Calculated properties

revPBE+D3(BJ) run on hexagonal Ag2O [P-3m1] finished: volume per atom = 13.8 Å³/atom; vs lab value: Ag2O (Pn-3m): volume 17.50 Å³/atom (diffraction)
DFT (PBE) run on monoclinic Fe₆Co₂PtNi₃ [Pm], under biaxial strain of +2.4% in the (001) plane, other dimensions fixed (remark: doubtful) finished: energy difference ΔE with respect to the unstrained lattice = 16.04 meV atom⁻¹
DFT (PBEsol) run on TiHfCN [R-3m], +2% uniaxial strain along [11-20], other dimensions held finished: density of electronic states g(E) within roughly 0.2 eV on either side of the Fermi level = 0.324 states/eV per atom, energy difference ΔE with respect to the unstrained lattice = 6.690 meV atom⁻¹, uniaxial stress (tension positive) = 9.752 GPa
HSE03 run on SrSnSe3 [P63/mmc] finished: calculated band-gap energy = 0.00 eV
r2SCAN+rVV10 run on monoclinic Ni₇AuIn₄ [P2/m], +3% shear, axes [100] and [010] finished: density of electronic states g(E) within roughly 0.4 eV on either side of the Fermi level = 0.667 states/eV per atom
r2SCAN+D3(BJ) run on trigonal HgZnSe₂ [P3m1] (remark: doubtful: it includes the strain energy of another functional's geometry) finished: ΔHf = -0.51 eV/atom
hybrid DFT (HSE06) run on Cu2HgSiO4 [P-3m1] finished: calculated band-gap energy = 0.00 eV
MACE-MPA-0+D3(BJ) (machine-learned potential) run on Rb3GaO3 [C2/m] finished: ΔHf = -1.76 eV/atom